Q: What does AM05 give for Ge6Mn6Y (#191)?
A: The mean density of states in a window of roughly ±0.4 eV centred on EF is 0.597 states/eV per atom, the spin polarization P close to the Fermi level is 15.78 % and the maximum local spin moment is 1.922 μB.
In experiments on it, the ordered moment is 1.98 μB (for Mn, 2 K, neutron diffraction).

Task: estimate the r2SCAN meta-GGA result for a (110)-oriented surface of Pb5S3Se2 (#139) (t_film = 6.0 Å).
Answer: ionization potential (IP) 4.55 eV

Task: estimate the r2SCAN+D3(BJ) result for an isolated sheet of HfSe4Ti (#12) (2 ML).
Answer: avg. NN distance rNN 2.583 angstrom, out-of-plane distance between the outermost atoms 9.258 angstrom and mean interlayer spacing ⟨d⟩ 6.136 angstrom

Task: estimate the optB88-vdW result for a (11-20)-oriented surface of PtSrZn (#187) (t_film = 10.8 Å).
Answer: workfunction 3.41 eV